With r2SCAN, we obtain for orthorhombic AuPtSn₈ [#21] a mean atomic volume of 24.8 Å³/atom.
With PET-MAD-S 1.6 (machine-learned potential), we obtain for monoclinic GeN₄SnZn₂ [#7] (uniaxial strain ∥ [001]: +0.75%) a mean atomic volume of 12.4 Å³/atom.
As measured, VSi2 (P6422) has a volume of 12.82 Å³/atom (diffraction). With PET-MAD-S 1.6 (machine-learned potential), we obtain for tetragonal vanadium disilicide (VSi₂) [#139] a mean atomic volume of 12.4 Å³/atom.
Calculations on tetragonal InNaO [#123] ((001) biaxial strain, ε = -1.2%) with PBEsol yield a mean atomic volume of 16.2 Å³/atom.
Calculations on orthorhombic Br₅CdIRb₂Sn [#47] with revPBE+D3(BJ) yield a mean atomic volume of 37.7 Å³/atom.
With LDA, we obtain for TiSiO4 [Cmmm] a mean atomic volume of 8.9 Å³/atom.
Measurements on Ag2BaS4Sn (I222) find a volume of 24.78 Å³/atom (diffraction). Calculations on monoclinic Ag₂BaS₄Sn [#12] with LDA yield a mean atomic volume of 21.1 Å³/atom.
With r2SCAN, we obtain for hexagonal GeO₄Sn [#186] a mean atomic volume of 24.6 Å³/atom.
Calculations on orthorhombic As₂Cu₃I₂Ta [#35] with r2SCAN yield a mean atomic volume of 25.5 Å³/atom.
With PET-OMat-S (machine-learned potential), we obtain for As3Sb [Pm] a mean atomic volume of 24.8 Å³/atom.
With rigid-ion Morse (force field), we obtain for trigonal Co₇MgO₈ [#156] (uniaxial strain ∥ [0001]: +1.5%) (remark: not the ground state) a mean atomic volume of 12.0 Å³/atom.
In the lab, MgF2 (P42/mnm) shows a volume of 10.88 Å³/atom (diffraction). Calculations on cubic magnesium difluoride (MgF₂) [#205] with PET-MAD-S 1.6 (machine-learned potential) yield a mean atomic volume of 9.9 Å³/atom.
With r2SCAN, we obtain for orthorhombic Al₂O₅Zr [#63] ((001) biaxial strain, ε = +2%) a mean atomic volume of 11.4 Å³/atom.
With PET-OMat-S (machine-learned potential), we obtain for cubic AlMoNbTi [#216] a mean atomic volume of 16.5 Å³/atom.
With PBE, we obtain for orthorhombic AlAsInN [#25] a mean atomic volume of 18.8 Å³/atom.
With PBEsol, we obtain for trigonal InN₃Sc₂ [#164] a mean atomic volume of 11.7 Å³/atom.
Calculations on Sn2SSe [Pmm2] (-1.5% uniaxial strain along [010]) with PET-OMat-S (machine-learned potential) yield a mean atomic volume of 26.4 Å³/atom.
Calculations on monoclinic Co₂LiO₄ [#10] (uniaxial strain ∥ [010]: -0.75%) with PBE yield a mean atomic volume of 9.5 Å³/atom.
Calculations on orthorhombic HgS₂Se₂Zn₃ [#38] with Stillinger-Weber (force field) yield a mean atomic volume of 22.7 Å³/atom.
Calculations on rhombohedral cadmium zirconate (CdZrO₃) [#161] (uniaxial strain ∥ [11̄00]: -1.5%) with MACE-MPA-0 (machine-learned potential) yield a mean atomic volume of 13.5 Å³/atom.
With PBEsol, we obtain for trigonal Ge₇Sn [#156] a mean atomic volume of 24.2 Å³/atom.
In the lab, Rb2TiCl6 (Fm-3m) shows a volume of 27.13 Å³/atom (diffraction). Calculations on vacancy-ordered double perovskite rubidium hexachlorotitanate(IV) with PBE yield a mean atomic volume of 29.7 Å³/atom.
Experimentally, unstrained NOTa (P21/c) has a volume of 10.76 Å³/atom (diffraction). Calculations on β-NOTa [#14] (uniaxial strain ∥ [001]: -3.6%) with CHGNet 0.3.0 (machine-learned potential) yield a mean atomic volume of 10.8 Å³/atom.
With SevenNet-0 (machine-learned potential), we obtain for trigonal Ag₂NiPt [#156] a mean atomic volume of 15.6 Å³/atom.
Calculations on tetragonal CoMnNi₆ [#123] (uniaxial strain ∥ [001]: -1.5%) with PBE yield a mean atomic volume of 11.1 Å³/atom.
Calculations on rhombohedral C₅Ti₈ [#166] ((0001) biaxial strain, ε = +0.5%) with PET-OMAD-S (machine-learned potential) yield a mean atomic volume of 12.1 Å³/atom.
Calculations on Nb3AsP2 [Cm] with PET-MAD-S 1.6 (machine-learned potential) yield a mean atomic volume of 16.5 Å³/atom.
With PET-OMAD-S (machine-learned potential), we obtain for ZrTiSn2S8 [C2/m] (-1.2% biaxial strain in the (001) plane) a mean atomic volume of 21.6 Å³/atom.
Experimentally, unstrained FeSe (P63/mmc) has a volume of 17.06 Å³/atom (diffraction). With PBE, we obtain for NiAs-type ferrous selenide ((0001) biaxial strain, ε = +0.75%) a mean atomic volume of 16.1 Å³/atom.
As measured, unstrained Mg2SiO4 (Pnma) has a volume of 10.31 Å³/atom (77 K, diffraction). With PET-OMat-S+D3(BJ) (machine-learned potential), we obtain for Mg2SiO4 [P-3m1] (-1.5% biaxial strain in the (10-10) plane) a mean atomic volume of 10.3 Å³/atom.
Calculations on orthorhombic NbO₄W [#65] ((001) biaxial strain, ε = -2.4%) with PBE yield a mean atomic volume of 11.4 Å³/atom.
With PBEsol, we obtain for La2ScAlO6 [C2/m] (-1.5% biaxial strain in the (100) plane) a mean atomic volume of 11.7 Å³/atom.